{"formula": "hexagonal cadmium telluride", "case": "neutral native Cd interstitial, 36-atom cell", "xc": "HSE06@PBE", "remark": "doubtful", "calculated max. energy gap near EF [eV]": 0.661, "experiment": "CdTe (wurtzite, P63mc): band gap = 1.53 eV (nanostructure, micro-photoluminescence)"}
{"formula": "Cs2SnSe3", "sg": "C2/m", "case": "Sr incorporated on the Cs sublattice (7-fold site), 25% Sr", "xc": "r2SCAN meta-GGA", "calculated max. energy gap near EF [eV]": 0.654, "calculated electronic gap between occupied and empty levels [eV]": 0.252}
{"formula": "MoSi2-type FeAl2", "case": "neutral H in an interstitial position, 27-atom cell", "xc": "MS2", "calculated max. energy gap near EF [eV]": 0.310, "calculated electronic gap between occupied and empty levels [eV]": 0.000}
{"formula": "spinel cadmium aluminate", "sg": "Fd-3m", "xc": "PBEsol+D3(BJ)", "calculated max. energy gap near EF [eV]": 2.552, "calculated electronic gap between occupied and empty levels [eV]": 2.552}
{"formula": "In2GaP3", "sg": "P3m1", "case": "neutral P vacancy (site 6 of 6), 36-atom cell", "xc": "r2SCAN meta-GGA", "calculated max. energy gap near EF [eV]": 0.273, "calculated electronic gap between occupied and empty levels [eV]": 0.000}
{"formula": "silicon diphosphide", "sg": "Pbam", "case": "neutral Si vacancy (site 2 of 2), 48-atom cell", "xc": "PBE+D3(BJ)", "remark": "doubtful: the moment doesn't fit the electron count, so bands are partly filled on this k-mesh", "calculated max. energy gap near EF [eV]": 0.255, "calculated electronic gap between occupied and empty levels [eV]": 0.000, "experiment": "undoped SiP2 (Pbam): optical gap = 1.89 eV (300 K, optical absorption)"}
{"formula": "Ge3Si3N8", "sg": "P-6", "case": "Al incorporated on the Ge sublattice, 8.33% Al", "xc": "GGA-PBEsol", "remark": "doubtful: the moment doesn't fit the electron count, so bands are partly filled on this k-mesh", "calculated max. energy gap near EF [eV]": 3.137, "calculated electronic gap between occupied and empty levels [eV]": 0.000}
{"formula": "In6AlAs7", "sg": "P1", "xc": "HSEsol", "calculated max. energy gap near EF [eV]": 0.585, "calculated electronic gap between occupied and empty levels [eV]": 0.585}
{"formula": "tin carbide", "sg": "I-4m2", "case": "Bi incorporated on the Sn sublattice, under -1.5% of biaxial strain in the (001) plane, 1 in 16", "xc": "PBEsol0", "calculated max. energy gap near EF [eV]": 1.275, "calculated electronic gap between occupied and empty levels [eV]": 0.000}
{"formula": "MgZn4O5", "sg": "Cm", "xc": "HSEsol", "calculated max. energy gap near EF [eV]": 2.725, "calculated electronic gap between occupied and empty levels [eV]": 2.725, "experiment": "Mg0.2Zn0.8O (wurtzite, P63mc): band gap = 3.58 eV (film, 300 K, UV-Vis transmittance and reflectance)"}
{"formula": "Mg2GeSiO6", "sg": "R3", "case": "Sn incorporated on the Mg sublattice (site 2 of 2), 1 in 8", "xc": "HSE06@PBE", "calculated max. energy gap near EF [eV]": 3.463, "calculated electronic gap between occupied and empty levels [eV]": 3.142}
{"formula": "Sc3InN4", "sg": "Cmmm", "xc": "HSE03", "calculated max. energy gap near EF [eV]": 1.663, "calculated electronic gap between occupied and empty levels [eV]": 1.663}
{"formula": "sodium manganese dioxide", "sg": "P-1", "case": "Ti incorporated on the Mn sublattice, 1 in 8", "xc": "r2SCAN meta-GGA", "calculated max. energy gap near EF [eV]": 1.670, "calculated electronic gap between occupied and empty levels [eV]": 0.000}
{"formula": "cubic Y2O3", "sg": "Ia-3", "xc": "HSE06@PBE", "calculated max. energy gap near EF [eV]": 5.646, "calculated electronic gap between occupied and empty levels [eV]": 5.646, "experiment": "band gap = 5.5 eV (bixbyite)"}
{"formula": "calcium orthogermanate", "sg": "P2_1/c", "case": "Cl incorporated on the O sublattice (site 2 of 4), 1 in 16", "xc": "GGA-PBE", "calculated max. energy gap near EF [eV]": 1.859, "calculated electronic gap between occupied and empty levels [eV]": 0.416}
{"formula": "Hf3ZrO8", "sg": "I-42m", "case": "neutral Zr-on-Hf antisite defect (site 1 of 2), 24-atom cell", "xc": "HSE06@PBE", "calculated max. energy gap near EF [eV]": 6.330, "calculated electronic gap between occupied and empty levels [eV]": 6.330}